NaAuC₂ in P4/mmm, #123, biaxially strained by +2% in the (001) plane, cell otherwise fixed by DD-RSH-CAM → computed VBM–CBM gap 3.11 eV
SrCu6F8 in R-3, +2.25% biaxial strain in the (0001) plane by BLYP → computed lowest direct band-gap energy E_dir 0.596 eV
Y3ZrAs4 in Cmmm by GGA-PBEsol → elastic Debye temperature θ_D 370.5 K
MgHg2ZnTe4 in Pmm2 by HSE → computed lowest direct band-gap energy E_dir 1.125 eV, m_h* (harmonic average over directions) 0.189 m0
Ti4CoAu in P4/mmm by SevenNet-0 (machine-learned potential) → minimum optical phonon frequency ω_min at the Γ point (imaginary modes negative) 67.09 1/cm
Cu₅AgP in P4/mmm, #123, [110], [001] shear strain component = +6.75% by GGA-PBEsol → 589 nm reflectivity 61.66 %, real refractive index (589 nm) 2.100, extinction coefficient κ (λ = 589 nm) 3.506, real refractive index (193 nm) 1.204, extinction coefficient κ (λ = 193 nm) 1.687
4H-Ge in P6₃/mmc, #194 by r²SCAN → lattice parameter a 4.005 Å, c 13.15 Å, density 5.283 g/cm³, average nearest-neighbor distance 2.453 Å, shortest bond length from Ge to its first coordination sphere 2.451 Å, distance from germanium to the furthest atom in its first coordination sphere 2.475 Å; vs expt.: a = 3.99, c = 13.107 Å (4-layer polytype, powder X-ray diffraction refinement); Ge (cubic, Fd-3m): density = 5.323 g/cm³ (298 K)
Fe₂Sn in P-3m1, #164 by HSE → E_f 0.14 eV/atom
IrHgSe₄ in P2/m, #10, at the lattice parameters of IrHgS₄ by r²SCAN → computed VBM–CBM gap 0.00 eV
AgAu₂Pb in Cmc2₁, #36 by HSE → minimum optical phonon frequency ω_min at the Γ point (imaginary modes negative) 29.74 1/cm
MoPtAu in Cmmm, #65, at the lattice parameters of MoPdPt by HSE → density of states within about 0.2 eV of the Fermi energy 0.526 states/eV per atom, Voigt–Reuss–Hill shear modulus 115.3 GPa, polycrystalline Young's modulus (Hill) 308.4 GPa, Poisson's ratio ν_H in the Hill approximation 0.337, polycrystalline longitudinal sound velocity 5.087 km s⁻¹, polycrystalline transverse sound velocity 2.521 km s⁻¹
SnCl₃Br in Pmn2₁, #31 by r2SCAN+D3(BJ) → lattice parameter a 7.738 Å, lattice constant b 6.685 Å, c 6.296 Å, density 3.110 g/cm³, average nearest-neighbor distance 2.328 Å
BaSrTiS4 in I4mm by SevenNet-l3i5 (machine-learned potential) (remark: without LO-TO splitting) → highest-frequency Γ mode without LO–TO splitting 310 1/cm
HfMnAuRh in F-43m, #216 by r²SCAN → bulk modulus K 165 GPa
NbRu3 in I4/mmm, on the lattice of NbAl3 by DFT-LDA → density of states within about 0.2 eV of the Fermi energy 1.266 states/eV per atom, average v_F 3.779 10⁵ m/s
Hf2S in P63/mmc, -2.4% uniaxial strain along [1-100], other dimensions held by HSE (remark: doubtful) → density of states within about 0.2 eV of the Fermi energy 0.349 states/eV per atom